Calculated properties

When monoclinic GaCo4Y4 (C2/m, No. 12) is calculated with r2SCAN, the total magnetic moment per atom is 0.37 μ_B/atom.
We ran r2SCAN on Ca5P9 (Fdd2) and found that its NN P–P separation is 2.18 angstrom and its shortest Ca–P bond length is 2.83 angstrom.
We ran r2SCAN on LaAu2In4 (Pnma) (remark: metallic, and in good metals electrons carry most of the heat) and found that its B/G ratio is 2.46, its vl is 3.45 km/s, its shear-wave speed cs is 1.77 km/s, its Debye-averaged speed of sound is 1.98 km/s, its Debye temp. is 206 K and its minimal lattice thermal conductivity (k_min) is 0.47 W/(m·K).
When monoclinic InPt4Rh (C2/m, No. 12) is calculated with r2SCAN (remark: metallic, and in good metals electrons carry most of the heat), the B/G ratio is 3.40, the vl is 4.29 km/s, the shear-wave speed cs is 1.98 km/s, the Debye-averaged speed of sound is 2.23 km/s, the Debye temp. is 265 K and the minimal lattice thermal conductivity (k_min) is 0.73 W/(m·K).
We ran r2SCAN on Y2RuRh (P4/mmm) and found that its 450 nm reflectance is 37 %, its 550 nm reflectance is 44 %, its 633 nm reflectance is 47 % and its 650 nm reflectance is 49 %.
Measurements on Bi3Se4 (R-3m) find a volume of 29.67 Å³/atom (diffraction). When monoclinic Bi3Se4 (C2/m, No. 12) is calculated with r²SCAN+rVV10, the V/N is 30.8 Å³/atom.
When Ni3IrZn4 (Pmmm) is calculated with r2SCAN, the calculated band gap including spin-orbit coupling is 0.00 eV.
When orthorhombic AgB3O5 (Pna21, No. 33) is calculated with r2SCAN, the ⟨V_Bader⟩(Ag) is 18.1 Å^3, the ⟨V_Bader⟩(B) is 1.4 Å^3 and the ⟨V_Bader⟩(O) is 14.0 Å^3.
We ran r²SCAN+rVV10 on orthorhombic AlAg2SrSe4 (I222, No. 23) and found that its Vzz at the Al nucleus is 0.55 ×10²¹ V/m², its Al-site field-gradient asymmetry parameter is 0.60, its magnitude of e²qQ/h at the Al site is 1.93 MHz, its highest NQR transition frequency for Al is 0.547 MHz, its Vzz at the Se nucleus is -19.3 ×10²¹ V/m² and its Se-site field-gradient asymmetry parameter is 0.80.
When MgTa5C6 (C2/m) is calculated with r2SCAN, the λ at the reflectance dip is 400 nm and the dip reflectivity R_dip is 32 %.
We ran r2SCAN on tetragonal Pt2Mg9Ba (I41/amd, No. 141) and found that its spectral extent of optical hyperbolicity is 0.00 eV and its mean imaginary dielectric constant ε₂ due to interband transitions at wavelengths of 800 to 2500 nm is 51.
We ran r2SCAN on monoclinic Bi2InPd7Sb2 (C2/m, No. 12) and found that its density of states at the Fermi level with spin-orbit coupling is 0.36 per eV per atom.
When tetragonal Rh2NiCaC (P4/mmm, No. 123) is calculated with r2SCAN, the 450 nm reflectance is 49 %, the 550 nm reflectance is 57 %, the 633 nm reflectance is 63 % and the 650 nm reflectance is 63 %.
When monoclinic AgCu3 (C2/m, No. 12) is calculated with r2SCAN, the unscreened plasma frequency is 8.44 eV, the Fermi-surface rms average of vF is 11.3 ×10⁵ m/s, the product of resistivity and mean free path is 7.93 ×10⁻¹⁶ Ω m², the smallest intraband plasma frequency is 8.23 eV, the max. plasma freq. is 8.65 eV and the ρλ along the most favorable axis is 7.67 ×10⁻¹⁶ Ω m².
We ran r2SCAN on tetragonal GaPt5Sc (P4/mmm, No. 123) and found that its shortest Pt–Ga bond length is 2.54 angstrom and its shortest Sc–Pt bond length is 2.80 angstrom.
We ran r2SCAN on orthorhombic Zn2PtSc2 (Cmmm, No. 65) and found that its number of 3d electrons per scandium atom in filled states is 2.0, its centre of gravity of the occupied Sc 3d states with respect to the Fermi energy is -2.10 eV, its number of 5d electrons per platinum atom in filled states is 9.1, its centre of gravity of the occupied Pt 5d states with respect to the Fermi energy is -3.57 eV, its number of 3d electrons per zinc atom in filled states is 9.9 and its centre of gravity of the occupied Zn 3d states with respect to the Fermi energy is -7.48 eV.
We ran r2SCAN on tetragonal AlZn2La5 (I4/mcm, No. 140) and found that its DOS at the Fermi level is 1.01 per eV per atom.
When BaAuScSe2S (Cmcm) is calculated with r2SCAN, the ⟨V_Bader⟩(Ba) is 25.9 Å^3, the ⟨V_Bader⟩(Au) is 22.1 Å^3, the ⟨V_Bader⟩(Sc) is 11.1 Å^3, the ⟨V_Bader⟩(Se) is 31.1 Å^3 and the ⟨V_Bader⟩(S) is 24.6 Å^3.
We ran r2SCAN on tetragonal Pt4PdSr2As3 (P-4m2, No. 115) and found that its interband contribution to ε2 at 3 eV is 9.4 and its interband contribution to ε2 at 5 eV is 5.9.
We ran r2SCAN on tetragonal Rh6RuV (P4/mmm, No. 123) and found that its Vzz at the V nucleus is -0.63 ×10²¹ V/m², its V-site field-gradient asymmetry parameter is 0.00, its magnitude of e²qQ/h at the V site is 0.790 MHz, its highest NQR transition frequency for V is 0.169 MHz, its Vzz at the Ru nucleus is 1.01 ×10²¹ V/m² and its Ru-site field-gradient asymmetry parameter is 0.00.
We ran r2SCAN on Sc4Ru2PdCu (R-3m) and found that its mean imaginary dielectric constant ε₂ due to interband transitions at wavelengths of 800 to 2500 nm is 41.
When hexagonal Ni3ScSi2 (P6/mmm, No. 191) is calculated with r2SCAN, the average Bader charge of Sc is 1.66 e, the average Bader charge of Ni is -0.62 e and the average Bader charge of Si is 0.10 e.
When orthorhombic FeCr2N (Cmcm, No. 63) is calculated with r2SCAN, the maximum spin moment within an atomic sphere is 3.00 μB and the min E(other magnetic orders) − min E(altermagnetic orders) is -124 meV per magnetic atom.
We ran r²SCAN+rVV10 on monoclinic VSe4Br (C2/c, No. 15) and found that its a-axis hole mass mh,a is 0.65 m_e, its hole effective mass perpendicular to the ab plane is 2.1 m_e and its mh* along b is 2.7 m_e.
When orthorhombic La4AsS2 (Cmcm, No. 63) is calculated with r²SCAN+rVV10, the number of 5d electrons per lanthanum atom in filled states is 2.2, the centre of gravity of the occupied La 5d states with respect to the Fermi energy is -2.43 eV, the number of 4f electrons per lanthanum atom in filled states is 0.2, the centre of gravity of the occupied La 4f states with respect to the Fermi energy is -2.21 eV, the number of 4s electrons per arsenic atom in filled states is 1.5 and the centre of gravity of the occupied As 4s states with respect to the Fermi energy is -10.67 eV.
When tetragonal Pu3BiRb4O12 (I4/mmm, No. 139) is calculated with r2SCAN, the energy above the hull (EAH) is 25 meV/atom, the cohesive energy (E_coh) is 4.87 eV atom⁻¹, the mass density is 7.53 g cm⁻³ and the formation energy E_f calculated with spin–orbit coupling (SOC) is -2.448 eV atom⁻¹.
When orthorhombic AlZn2Pt3 (Cmmm, No. 65) is calculated with r2SCAN, the unscreened free-electron (Drude) plasma energy is 7.31 eV, the minimum Drude plasma frequency over polarization directions is 5.99 eV, the lowest plasmon excitation energy is 18.19 eV, the LSPR quality factor −ε′/ε″ (λ = 633 nm) is 0.49, the absorptance averaged over the solar spectrum in the opaque limit is 35 % and the T_vis of a 10 nm film is 38 %.
When orthorhombic Cd2Sr5Sb5F (Cmcm, No. 63) is calculated with r²SCAN+rVV10, the unscreened plasma frequency is 0.80 eV, the Fermi-surface rms average of vF is 3.36 ×10⁵ m/s, the product of resistivity and mean free path is 275 ×10⁻¹⁶ Ω m², the smallest intraband plasma frequency is 0.19 eV, the max. plasma freq. is 1.07 eV and the ρλ along the most favorable axis is 165 ×10⁻¹⁶ Ω m².
When Mn3W(PO4)6 (R3) is calculated with r²SCAN+U, the total magnetic moment per atom is 0.09 μ_B/atom.
When orthorhombic Au2Sc7S2 (Imm2, No. 44) is calculated with r2SCAN, the elastic constant C11 is 132 GPa, the elastic constant C12 is 75.7 GPa, the elastic constant C13 is 66.3 GPa, the elastic constant C22 is 156 GPa, the elastic constant C23 is 55.7 GPa and the elastic constant C33 is 125 GPa.
We ran r2SCAN on tetragonal Ga3Au4La2Si (P-4m2, No. 115) and found that its product of resistivity and electron mean free path along the least favourable axis is 26.0 ×10⁻¹⁶ Ω m².
We ran r²SCAN+U on CuCoV2O7 (P1) and found that its B/G ratio is 2.62, its vl is 5.83 km/s, its shear-wave speed cs is 2.93 km/s, its Debye-averaged speed of sound is 3.29 km/s, its Debye temp. is 429 K and its minimal lattice thermal conductivity (k_min) is 1.2 W/(m·K).